Simulation summary

crystal, space group, system, experiment, functional, remark, result
Ca3Au2Zn2Sb4, No. 164, "+2.4% biaxial strain in the (0001) plane, other dimensions held", -, PET-MAD-S 1.6 (machine-learned potential), -, total energy per atom referenced to zero strain 13.60 meV/atom; half-trace of the in-plane stress tensor (compression negative) 3.383 GPa
InAlSe2, No. 122, -, -, HSE06 hybrid DFT, -, cell parameter a 7.227 Å; length of lattice vector c 8.624 Å; ρ 4.420 g cm⁻³; nearest-neighbor distance averaged over all atoms 2.607 Å; shortest center-to-vertex distance in the Al coordination polyhedron 2.395 Å; distance from Al to its farthest first-shell neighbor 2.395 Å
Ba2Cu4Sn3Bi, No. 115, +1% biaxial strain in the (100) plane, -, HSE06 hybrid DFT, -, mean atomic volume 24.7 Å3/atom
SbSc3Se6, No. 11, -, -, HSE06+D3(BJ), -, calculated band gap 1.66 eV
MnRu2PtNi4, P4/mmm, -, -, DFT-LDA, -, D(E) averaged from about 0.2 eV below to about 0.2 eV above EF 1.430 states/eV per atom; spin polarization P close to the Fermi level 11.86 %; Hill shear modulus 123.0 GPa; Young's modulus E in the Hill approximation 320.9 GPa; elastic constant C11 395.0 GPa; elastic constant C12 214.3 GPa
Pt2In, No. 194, -, -, HSE06 hybrid DFT, -, calculated band gap 0.00 eV
CdSn3O4, No. 107, -, -, DFT-LDA, doubtful: it includes the strain energy of another functional's geometry, enthalpy of formation -1.43 eV per atom
W2MoCrN4, P-6, -, -, HSE06 hybrid DFT, doubtful, calculated band gap 0.00 eV
SrNiRuGe2, No. 119, +0.8% biaxial strain in the (100) plane, -, vdW-DF-cx, -, D(E) averaged from about 0.2 eV below to about 0.2 eV above EF 0.376 states/eV per atom
HfZr2GeO8, No. 139, -, -, HSE06 hybrid DFT, -, 589 nm reflectivity 16.82 %; RI at 589 nm 2.390; absorption index k at 589 nm 0.019; RI at 193 nm 2.708; absorption index k at 193 nm 0.587
C16H8F2N2O2, No. 14, -, "C16H8F2N2O2 (P21/c): optical gap 1.66 eV (film, 20 nm, UV-vis absorption)", PBEsol0, -, calculated band gap 2.27 eV
Mn2CoZn, No. 216, -, -, HSE06 hybrid DFT, not the ground state, maximum atom-resolved spin moment 4.117 μ_B
Sc2Y2GaAs5, No. 166, -, -, r²SCAN+SOC, -, D(E) averaged from about 0.2 eV below to about 0.2 eV above EF 0.162 states/eV per atom
Co2PtCu2Al3, Pmm2, -, -, MACE-MPA-0 (machine-learned potential), -, mean atomic volume 12.6 Å3/atom
ScPd2Ga4, No. 166, -2% uniaxial strain along [11-20], -, r2SCAN meta-GGA, -, length of lattice vector c 21.55 Å; ρ 7.682 g cm⁻³; nearest-neighbor distance averaged over all atoms 2.578 Å; shortest center-to-vertex distance in the Ga coordination polyhedron 2.541 Å; distance from Ga to its farthest first-shell neighbor 3.027 Å; strain averaged over the two transverse directions 0.770 %
Ta2NbW2Si4, No. 12, -, -, DFT (PBEsol), -, mean atomic volume 15.3 Å3/atom
Ca2Sr2SiGe, No. 115, at 4.5 GPa, -, HSE06 hybrid DFT, -, mean atomic volume 30.6 Å3/atom
Li2HgSiS2Se2, Aem2, -, -, DFT (PBEsol), -, harmonic mean of the directional hole effective masses 1.175 m₀; ΔE relative to the Fmm2 configuration 1.977 meV/atom
Ta2CrMo, No. 123, -, -, rMS-RPBEl, -, D(E) averaged from about 0.2 eV below to about 0.2 eV above EF 0.847 states/eV per atom; average Fermi velocity 5.530 10⁵ m/s
Mn8Ge, No. 139, -0.8% biaxial strain in the (001) plane, -, MS-PBEl, -, D(E) averaged from about 0.2 eV below to about 0.2 eV above EF 1.045 states/eV per atom
GeSn6C, No. 38, -, -, PET-MAD-S 1.6 (machine-learned potential), -, mean atomic volume 28.1 Å3/atom
Au2CdGeS3Te, No. 8, -, -, HSE06 hybrid DFT, -, mean atomic volume 25.2 Å3/atom
Zr4PtIn3, No. 123, -, -, rVV10, -, D(E) averaged from about 0.2 eV below to about 0.2 eV above EF 0.730 states/eV per atom
In2GaAs3, No. 12, +2% biaxial strain in the (001) plane, -, DFT (PBEsol), -, distance from Ga to its farthest first-shell neighbor 3.274 Å; strain along the (001) plane normal -1.110 %
Co6SnTeSe, No. 107, spins ferromagnetic, -, DFT (PBEsol), doubtful, magnetization M 0.41 μB per atom
Ir2PtCu, No. 123, -, -, DFT (PBEsol), -, lowest zone-center optical phonon frequency (negative if imaginary) 91.17 cm-1
MgPd3, Pmmn, -, -, r2SCAN meta-GGA, -, 589 nm reflectivity 58.91 %; absorption index k at 589 nm 3.525; RI at 193 nm 0.819; absorption index k at 193 nm 1.456
Y5Sn3, P63/mcm, -, -, r2SCAN meta-GGA, -, D(E) averaged from about 0.4 eV below to about 0.4 eV above EF 0.580 states/eV per atom
InAl3S4, No. 186, +3% biaxial strain in the (0001) plane, -, N12-SX, -, calculated band gap 2.12 eV
Hf4MnRu, No. 59, -, -, PET-OMat-S (machine-learned potential), -, K0 139 GPa
C10H5Cl2NO2, No. 2, at 2 GPa, "C10H5Cl2NO2 (P-1) at ambient pressure: volume 11.82 Å³/atom (173 K, diffraction)", r²SCAN+D3(BJ), -, mean atomic volume 10.1 Å3/atom
Au6ZnGa, Cmmm, -, -, DFT (PBEsol), -, 589 nm reflectivity 75.00 %; RI at 589 nm 1.071; absorption index k at 589 nm 3.583; RI at 193 nm 1.587; absorption index k at 193 nm 1.705